Simulation summary

With rev-vdW-DF2, we obtain for 3R-MoTe<sub>2</sub> in R3m, #160 a cell volume per atom of 25 Å3/atom. Experimentally, MoTe2 (P63/mmc) has a volume of 24.96 Å³/atom (diffraction). Calculations on NaEuGa6 in P4/mmm with r²SCAN+D3(BJ) (remark: doubtful) yield a DOS near E<sub>F</sub> (about ±0.2 eV) of 0.460 states/eV per atom and a spin polarization ratio near the Fermi energy of 21.67 %. Calculations on Ti2V2Si3Ge in Pm (+2.4% uniaxial strain along [100], other dimensions held) with PBE yield a DOS near E<sub>F</sub> (about ±0.2 eV) of 0.729 states/eV per atom, an energy difference ΔE with respect to the unstrained lattice of 7.019 meV atom⁻¹ and a stress along the uniaxial loading direction (positive for tension) of 6.425 GPa. With PBE, we obtain for tetragonal EuCo<sub>2</sub>Si<sub>2</sub> in I4/mmm, #139 ((001) in-plane biaxial strain of -2%) a cell volume per atom of 15 Å3/atom. With PBE, we obtain for cerussite (PbCO3) in Pnma (on the lattice of CaCO3) a m<sub>h</sub>* (harmonic average over directions) of 0.730 m0. Calculations on westerveldite (FeAs) ((001) in-plane biaxial strain of +3%) with SCAN yield a net spin moment of 0.0 μ_B/atom. With r²SCAN+D3(BJ), we obtain for Be3ZnO4 in I-42m (+1.5% biaxial strain in the (001) plane) a cell volume per atom of 8 Å3/atom. Calculations on trigonal Bi<sub>5</sub>SbTe<sub>6</sub> in P3m1, #156 with PBE+D3(BJ) yield a cell volume per atom of 33 Å3/atom. Calculations on pyrochlore Y<sub>2</sub>Mn<sub>2</sub>O<sub>7</sub> (+1.5% biaxial strain parallel to (001), zero out-of-plane strain) with SCAN yield a net spin moment of 0.5 μ_B/atom. Measurements on unstrained Y2Mn2O7 (Fd-3m) find a saturation moment per atom of 0.4818 μB (powder, 5 K, magnetization versus field). With LDA, we obtain for ReIrCu2N6 in R-3 (at 12 GPa) a DOS near E<sub>F</sub> (about ±0.2 eV) of 0.544 states/eV per atom. Calculations on tetragonal WMoAgAl<sub>5</sub> in P4/mmm, #123 with EAM (force field) yield a Voigt–Reuss–Hill shear modulus of 24.23 GPa, an E<sub>VRH</sub> of 64.60 GPa, an elastic stiffness coefficient c<sub>11</sub> of 97.78 GPa, an elastic stiffness coefficient c<sub>12</sub> of 70.18 GPa, an elastic stiffness coefficient c<sub>13</sub> of 50.20 GPa and an elastic stiffness coefficient c<sub>33</sub> of 67.48 GPa. Calculations on ZrO2 in P42/nmc (+1.2% uniaxial strain along [001]) with PBEsol yield a lowest ω<sub>opt</sub>(Γ) (< 0 if imaginary) of 106.8 cm^-1. With PBE, we obtain for trigonal NbWAl<sub>10</sub> in P312, #149 ((0001) in-plane biaxial strain of +1%) an energy difference ΔE with respect to the unstrained lattice of 2.327 meV atom⁻¹ and a direction-averaged in-plane stress σ<sub>ip</sub> (positive for tension) of 2.303 GPa. With LDA, we obtain for trigonal PtWS<sub>2</sub>Te<sub>2</sub> in P3m1, #156 a DOS near E<sub>F</sub> (about ±0.2 eV) of 0.515 states/eV per atom. With PBE, we obtain for SrGa2P2 in P63/mmc (on the lattice of CaGa2P2) an incompressibility of 78 GPa. With AM05, we obtain for tetragonal Al<sub>3</sub>As<sub>2</sub>Sb in I-4m2, #119 a theoretical minimum vertical band gap of 1.148 eV.